Calculated properties

Compound & Symmetry & Case & Method & Remark & Result & experiment \\
\hline
GeSi₁₃ & R3m & under biaxial strain of +1% in the (0001) plane & Tersoff (force field) & - & energy relative to the unstrained structure 2.638 meV atom⁻¹; mean in-plane stress (negative in compression) 2.064 GPa & - \\
AuLiSb & F4̄3m & - & DFT (PBE) & - & density of electronic states g(E) within roughly 0.4 eV on either side of the Fermi level 0.379 states/eV per atom & - \\
RuPdIrSi6 & P3m1 & - & DFT-LDA & - & formation energy -0.40 eV/atom & - \\
Au & Fm-3m & - & DFT-LDA & - & C44 37.23 GPa; ν_VRH 0.438; longitudinal wave speed cL in a polycrystal 3.400 km s⁻¹; polycrystalline shear wave velocity 1.130 km s⁻¹; θD from the mean sound velocity 149.9 K & C44 = 42 GPa (fcc), Poisson's ratio = 0.44 (fcc), longitudinal speed of sound = 3240 m/s (293 K, hard-drawn), transverse speed of sound = 1.176 km/s (298 K, quasi-isotropic), Debye temperature = 162.3 K (compiled low-temperature limit) \\
Fe₂PdPt & C2/m & - & DFT (PBEsol) & - & density of electronic states g(E) within roughly 0.2 eV on either side of the Fermi level 0.809 states/eV per atom; Fermi velocity averaged over the Fermi surface 3.575 10⁵ m/s; degree of spin polarisation around EF -59.61 %; largest atomic spin magnetic moment 2.905 μ_B & - \\
Al₂GaYN₄ & Pmm2 & - & DFT-LDA & doubtful: it includes the strain energy of another functional's geometry & formation energy -1.24 eV/atom & - \\
nickeline (NiAs) & P63/mmc & at 5 GPa & AM05 & - & density of electronic states g(E) within roughly 0.2 eV on either side of the Fermi level 0.523 states/eV per atom; Fermi velocity averaged over the Fermi surface 5.661 10⁵ m/s & - \\
In₄Cu & Ccce & - & DFT-LDA & doubtful: it includes the strain energy of another functional's geometry & formation energy 0.04 eV/atom & - \\